With DFT (r2SCAN), we obtain for cubic PbRbBr₃ [Pm3̄m] an average volume per atom of 41.6 A^3/atom. Calculations on Mo₂S₃Se [Pmn2₁] with DFT-LDA (remark: doubtful: it includes the strain energy of another functional's geometry) yield a configurational energy (Pmm2 ordering taken as zero) of -0.954 meV per atom. Calculations on NaCl-type SnS (with the lattice vectors of PbS) with DFT (PBEsol) yield a longitudinal wave speed c_L in a polycrystal of 4.120 km/s, a speed of sound (shear waves, polycrystal) of 2.460 km/s and a Debye temperature from elastic wave velocities of 275.0 K. Experiment gives unstrained SnS (Pnma) a longitudinal speed of sound of 3715 m/s (ultrasonic pulse echo) and a transverse speed of sound of 1701 m/s (ultrasonic pulse echo). Experiment gives unstrained SnS (phase not stated) a Debye temperature of 270 K (80 K). Calculations on an ultrathin sheet of CdF₂ (isotropic in-plane strain of +3%) with DFT (PBE) yield an E_vac − E_CBM of 4.86 eV. Calculations on gamma-AlTi [P4/mmm] with PET-MAD-S 1.6 (machine-learned potential) (remark: without LO-TO splitting) yield a highest Γ-point phonon frequency of 334 1/cm. Calculations on In₂GeSiO₇ [Cm] with DFT (PBE) (remark: doubtful: it includes the strain energy of another functional's geometry) yield an E_form of -1.88 eV per atom. With DFT (r2SCAN), we obtain for Ti5Ge3 [P63/mcm] an E_form of -0.76 eV per atom. In the lab, Ti5Ge3 (P63/mcm) shows a formation enthalpy of -558.4 kJ/mol (powder, 298 K, Knudsen effusion mass spectrometry). With DFT (PBEsol), we obtain for CdZnW2O8 [P2] (+3% biaxial strain in the (100) plane, other dimensions held) (remark: doubtful) a m_h* (harmonic average over directions) of 1.273 mₑ and a strain energy per atom of 17.97 meV per atom. Calculations on Ga2InP2Sb [P3m1] with DFT (r2SCAN) yield an elastic stiffness c44 of 33.69 GPa, a Poisson's ratio (Hill) of 0.253, a Vickers hardness predicted by an empirical model of 5.756 GPa, a longitudinal wave speed c_L in a polycrystal of 4.859 km/s, a speed of sound (shear waves, polycrystal) of 2.795 km/s and a Debye temperature from elastic wave velocities of 316.7 K. Calculations on an ultrathin sheet of CrMnO₄ with WC (remark: doubtful) yield a net magnetic moment μ of 0.83 μB per atom. Calculations on Pt₃FeCo₄ [I4/mmm] (+1% (001) biaxial strain) with EAM (force field) yield an average volume per atom of 12.3 A^3/atom. With DFT (PBEsol), we obtain for MgZn3Se4 [P3m1] a ρ_calc of 4.787 g/cc, an average nearest-neighbour interatomic distance of 2.453 Å, a cell length a of 4.027 Å, a c-axis lattice parameter of 13.25 Å and a mean distance d_avg of the 4 nearest atoms from the Se site of 2.473 Å. Calculations on SnSiO₄ [P2] (-4.5% axial strain in the [010] direction) with LAK yield an electron effective mass of 0.45 mₑ. Calculations on Cd₄SSeTe₂ [R3m] with Stillinger-Weber (force field) yield an average volume per atom of 29.9 A^3/atom. Calculations on SnAg₂CSiO₇ [P2₁/m] with DFT (PBEsol) (remark: doubtful) yield a m_h* (harmonic average over directions) of 4.729 mₑ. With DFT (PBE), we obtain for Ca2Hg2CTe [P-6] a DOS near E_F (about ±0.4 eV) of 0.323 states/eV per atom.